DFT results

Q: What does evGW@r2SCAN give for SiP (silicon monophosphide) in R-3m, no. 166 (at p = 3 GPa)?
A: The computed smallest direct gap is 2.683 eV.
Experimentally, SiP (Cmc21) at ambient pressure has a band gap of 1.71 eV.

Q: What does DFT-HSE06 give for Al2ZrO5 in Cmcm (+0.5% biaxial strain in the (001) plane)?
A: The computed smallest direct gap is 6.621 eV.

Task: estimate the evGW@r2SCAN result for h-boron nitride in P6_3/mmc, no. 194.
Answer: computed smallest direct gap 7.205 eV
When BN (hexagonal (layered), P63/mmc) is measured, the smallest direct gap is 6.42 eV (film, 300 K, photocurrent excitation spectroscopy).

Task: estimate the DFT-HSE06 result for BaTiO3 (barium titanium oxide) in P2_1/m, no. 11.
Answer: computed smallest direct gap 5.723 eV
Measurements on BaTiO3 (tetragonal, P4mm) find a smallest direct gap of 3.05 eV (single crystal, 298 K, from k^2 extrapolation, optical absorption edge).

Task: estimate the r2SCAN+D3(BJ) result for Ga3AlSb4 in Pmm2, no. 25.
Answer: computed smallest direct gap 0.715 eV

Q: What does DFT-HSE06 give for NaLuTe2 in R-3m, no. 166?
A: The computed smallest direct gap is 3.245 eV.

Task: estimate the HISS result for BaCaGa4O8 in Imm2, no. 44 (at p = 15 GPa).
Answer: computed smallest direct gap 6.220 eV

Task: estimate the HSEsol+SOC result for Sr2OI2 in Ibam, no. 72 (+1% isotropic strain within the (100) plane).
Answer: computed smallest direct gap 4.016 eV

Q: What does DFT-HSE06 give for Al2PSb in R3m, no. 160 (ε_biax = -4.5% in the (10-10) plane, all other strains zero)?
A: The computed smallest direct gap is 0.979 eV.

Task: estimate the DFT (LDA) result for Mg2Sn2Se3Te in Cm, no. 8 (-3% isotropic strain within the (100) plane).
Answer: computed smallest direct gap 0.729 eV

Q: What does DFT-HSE06 give for Bi2O2Se (bismuth oxyselenide) in I4/mmm, no. 139 (ε_[001] = +1%, uniaxial)?
A: The computed smallest direct gap is 2.271 eV.

Q: What does TASK give for CuCNSe in R3m (on the lattice of CuCNS)?
A: The computed smallest direct gap is 3.235 eV.